Q: What does DFT (PBEsol) give for Fe3Sr2O5 in #65 (alternating spin-up and spin-down (100) planes)?
A: The net spin moment is 0.00 Bohr magnetons per atom.

As measured, unstrained Co0.25Pt0.75 (Pm-3m) has a saturation moment per atom of 0.61 μB.
Q: What does DFT (PBEsol) give for Pt3Co in #221 (under biaxial strain of +2% in the (110) plane)?
A: The net spin moment is 0.76 Bohr magnetons per atom.